Computed values

## tetragonal Sr5BiP2 (I4/mcm, tetragonal)
r2SCAN+rVV10 results
theoretical direct gap Eg^dir: 0.64 eV
theoretical band gap including spin-orbit coupling: 0.49 eV

## sulvanite Cu3NbS4 (P-43m), on the r2SCAN structure
G0W0@r2SCAN, plus r2SCAN's shift by spin-orbit coupling results
theoretical direct gap Eg^dir: 3.18 eV

## cubic La3Cu3Sb4 (I-43d, cubic)
GW (G0W0@r2SCAN) results
theoretical direct gap Eg^dir: 0.58 eV
theoretical band gap including spin-orbit coupling: 0.46 eV
theoretical minimum direct band gap with spin-orbit coupling: 0.50 eV

## orthorhombic CuInSeS (I212121, orthorhombic)
GW (G0W0@HSE06) results
theoretical direct gap Eg^dir: 1.25 eV
theoretical band gap including spin-orbit coupling: 1.24 eV
theoretical minimum direct band gap with spin-orbit coupling: 1.24 eV
experiment: CuInSeS (alloy, I-42d): band gap 1.2 eV